| compound | symmetry | system | expt. | functional | remark | result |
|---|---|---|---|---|---|---|
| PdAgCu4Sn2 | Pm | neutral Pd on the Ag site, 32-atom cell | - | r²SCAN | - | density of states within about 0.4 eV of the Fermi energy 0.308 states/eV per atom |
| SnSi10C | Pm | neutral C vacancy, 48-atom cell | - | SCAN+rVV10 | - | computed energy gap between occupied and unoccupied states 0.000 eV |
| SrMg2Zn2 | I4/mmm | - | - | r²SCAN+rVV10 | - | formation energy -0.2 eV atom⁻¹ |
| Fe2Pt2Pd5 | C2/m | (001) surface plane, 7.8 Å film | - | r²SCAN | - | work function 4.5 eV |
| ZrV2Ga4 | I4/mmm | - | - | vdW-DF-cx | doubtful: it includes the strain energy of another functional's geometry | formation energy -0.4 eV atom⁻¹ |
| Ti2AlC MAX phase | P6_3/mmc | - | - | r²SCAN+SOC | - | density of states within about 0.4 eV of the Fermi energy 0.364 states/eV per atom |
| NaSrBi | - | (10-10) film, about 7 Å thick (on the ordered crystal's own axes), with Ca for the outermost Sr | - | HSE06 | - | computed minimum direct band gap 0.713 eV |
| La2Ir4AlSn3 | P-4m2 | neutral Al on the Ir site (site 3 of 3), 30-atom cell | - | PBEsol | - | density of states within about 0.4 eV of the Fermi energy 0.539 states/eV per atom |
| Zr4CSb2As | - | (11-20) film, about 7 Å thick, with Sn for the outermost Sb | - | HSE06 | - | work function 3.8 eV |
| Sn6Si3Ge | Cm | - | - | PET-OMAD-S (machine-learned potential) | - | atomic volume 28 Å³/atom |
| NaMg2AlSe4 | I-42m | (100) surface plane, 15.7 Å film | - | HSE06 | - | γ_surf 0.6 J m-2 |
| MgAl2GeO6 | C2/c | (100) surface plane, 7.9 Å film | - | HISS | doubtful: it includes the strain energy of another functional's geometry | γ_surf 0.3 J m-2 |
| SrLaIr4Ge4 | P4/mmm | Ge-site As (site 1 of 2), 1 in 16 | - | SG4 | - | density of states within about 0.4 eV of the Fermi energy 0.391 states/eV per atom |
| In2SnBr2I2 | C2/m | - | - | r²SCAN+rVV10+SOC | - | electron effective mass 0.57 mₑ |
| Ca3SeC3 | P-6m2 | (11-20) surface plane, 8.1 Å film | - | PBEsol | - | conduction band minimum below the vacuum level 2.3 eV |
| molybdenum trioxide-II | P2_1/m | Mo-site Co, 1 in 8 | - | HSE06 | doubtful: it includes the strain energy of another functional's geometry | substitutional energy 7.8 eV |
| Hf6ZrCN6 | Cm | N-site O (site 2 of 6), 1 in 18 | - | HSE06 | - | density of states within about 0.4 eV of the Fermi energy 0.232 states/eV per atom |
| RuWO5 | Pmma | neutral interstitial F atom, 28-atom cell | - | HSE06 | - | density of states within about 0.4 eV of the Fermi energy 0.121 states/eV per atom |
| HfSnS4 | Pmc21 | sheet, 2 layers | - | r²SCAN+D3(BJ) | - | ionisation energy 6.9 eV |
| HfZr2S2Te2Se2 | Cm | - | - | rVV10 | - | formation energy -1.3 eV atom⁻¹ |
| Rh2Co3Ni | P3m1 | (11-20) surface plane, 6.4 Å film | - | HSE06 | - | computed bandgap energy 0.0 eV |
| BaGeAs2 | I-42d | - | - | r²SCAN | - | hole effective mass (harmonic mean over directions) 0.275 mₑ |
| Fe2MoMn | Immm | - | - | r²SCAN | doubtful | density of states within about 0.4 eV of the Fermi energy 0.875 states/eV per atom; spin polarisation of the electronic states near the Fermi level 12.00 %; largest single-site spin moment (m_max) 3.014 μ_B |
| Hg4Ag4Pd | I4/mmm | - | - | MACE-MPA-0 (machine-learned potential) | - | atomic volume 20 Å³/atom |
| Sc5Ru4Rh | P4/mmm | (110) surface plane, 9.0 Å film | - | optB88-vdW | doubtful: it includes the strain energy of another functional's geometry | γ_surf 2.1 J m-2 |
| In7GaAsSb7 | Cm | Sb-site S (site 1 of 7), 1 in 21 | - | PBEsol | doubtful | substitutional energy -0.5 eV |
| AuAlS2 | C2/c | (001) surface, 8.8 Å film | - | HSE06 | - | γ_surf 0.3 J m-2 |
| Ga3Al2P2Sb3 | R3m | (11-20) surface plane, 8.3 Å film | - | r²SCAN | - | γ_surf 0.6 J m-2 |
| NaInSe2 | R-3m | - | volume = 23.79 Å³/atom (diffraction) | PBEsol | - | atomic volume 24 Å³/atom |
| ScGe3 | Cmcm | - | - | PBEsol | - | B_0 88 GPa |
| SrCu3 | C2/m | - | - | r²SCAN | - | density of states within about 0.4 eV of the Fermi energy 0.431 states/eV per atom |
| PdAu2Sn2Sb2 | C2/m | (010) surface, 10.6 Å film | - | HSE06 | doubtful: it includes the strain energy of another functional's geometry | γ_surf 0.7 J m-2 |